Computed values

| Compound | Space group | Functional | Volume per atom [Å3/atom] | observed |
|---|---|---|---|---|
| monoclinic Mn₅O₈ | C2/m | HSE06 hybrid DFT | 10.4 | volume = 10.42 Å³/atom (diffraction) |
| tetragonal NiHfTe | P4/nmm | DFT (PBE) | 21.4 | - |
| Ag3VS4 | P-43m | DFT (PBEsol) | 25.2 | - |
| tetragonal LaBiOS₂ | P4/nmm | r²SCANh | 23.0 | - |
| orthorhombic RbBeAuS₂ | Cccm | r2SCAN meta-GGA | 23.0 | - |
| trigonal Hf₅Zr₄C | P3̄m1 | r2SCAN meta-GGA | 21.1 | - |
| monoclinic Tl₂FeSe₂ | C2/m | r²SCAN+rVV10 | 26.7 | - |
| orthorhombic Sc₂PtSn | Pmn2₁ | r2SCAN meta-GGA | 21.1 | - |
| monoclinic ZnCoGe₂O₆ | C2/c | r²SCAN+U | 11.2 | - |
| β-TeI | C2/m | r²SCAN+rVV10 | 39.6 | volume = 37.97 Å³/atom (diffraction) |
| PdPt2S6 | P-1 | HSE06+D3 | 18.2 | - |
| W6Co6Si | R-3m | r2SCAN meta-GGA | 12.6 | - |
| orthorhombic Ta₂WBC | Cmcm | r2SCAN meta-GGA | 12.4 | - |
| NaBF4 | Pnma | r2SCAN meta-GGA | 11.2 | NaBF4 (Cmcm): volume = 12.11 Å³/atom (diffraction) |
| orthorhombic LiSrAs | Pnma | r2SCAN meta-GGA | 23.2 | volume = 23.13 Å³/atom (295 K, diffraction) |
| orthorhombic Cs₂Ga₂GeAs₄ | Ibam | r2SCAN meta-GGA | 29.6 | - |